Computed values

With diffusion Monte Carlo on cohesion (with LDA's fixed nodes), we obtain for monoclinic BaAlBO4 (Cm) a DMC cohesive energy of 6.30 eV/atom.

Calculations on MnNiAl2 (P4/mmm) with DFT (r2SCAN) yield a largest atomic magnetic moment of 3.00 Bohr magnetons, a spontaneous magnetization of 0.65 T, a spin polarization ratio at the Fermi energy (absolute value) of 7 % and an energy gain of the FM state over the most stable alternative spin configuration of 11.8 meV per magnetic atom. In the lab, Ni0.5Mn0.5Al (alloy, Pm-3m) shows a saturation moment per atom of 0.385 μB (4 K, vibrating sample magnetometry).

With G₀W₀@HSE06, we obtain for rhombohedral indium vanadium oxide In3VO6 (R-3) a smallest same-spin direct gap from G0W0 on top of HSE06 of 2.25 eV, a splitting between majority- and minority-spin conduction band edges in HSE06-based G0W0 of 0.09 eV, a HSE06+G0W0 band gap of 1.93 eV and a VBM spin splitting (G0W0, HSE06 starting point) of 2.34 eV.

With DFT (r2SCAN), we obtain for hexagonal BaCoSbH2 (P63/mmc) (remark: not an altermagnet) a spin polarisation of the current along its most favourable direction of 0.00 %, a maximum altermagnetic splitting ΔE_max of 0.00 eV and an average AM spin splitting of 0.000 eV.

With hybrid DFT (HSE06), we obtain for rhombohedral BaGe7P12 (R-3) a calculated minimum direct band gap of 0.57 eV.

Calculations on orthorhombic Mg2ZnSe2S (Cmc21) with DFT (r2SCAN) yield a B_0 of 58 GPa.

Calculations on a (331)-oriented surface of face-centered cubic Rh with DFT (r2SCAN) yield a vacuum work function of 4.67 eV. When Rh (Fm-3m) is measured, the work function is 4.6 eV (photoelectric).

Calculations on tetragonal Li2CdGeSe4 (I-4) with DFT (r2SCAN) yield a volume per atom of 25.0 A^3/atom.

With derived from the RPA on the volume (on r2SCAN's orbitals), we obtain for AgIn3As2Se2 (P-4m2) a density (RPA) of 5.63 g/cc.

With r2SCAN+rVV10, we obtain for Ga4Ge3O12 (P-1) a B_0 of 176 GPa.

With PBEsol+DMFT at 600 K with a fixed double counting, paramagnetic, we obtain for tetragonal Co-Zn-Ga compound CoZnGa (P4/nmm) (double counting: fixed, bands: pbesol, kelvin: 600) a DMFT gap in the paramagnetic phase of 0.0 eV, a mass enhancement m*/m from DFT+DMFT of 1.76, a Sommerfeld coefficient γ per formula unit from DMFT of 14.9 mJ/(mol K²), a largest long-lived local moment along one axis in paramagnetic DMFT of 0.37 Bohr magnetons and a maximum DMFT instantaneous local moment √⟨m_z²⟩ of 1.37 Bohr magnetons.

With DFT (r2SCAN), we obtain for a (20-21)-oriented surface of hexagonal scandium manganese gallium germanide ScMn6GaGe5 (P-6m2) a γ_surf of 1.46 J/m².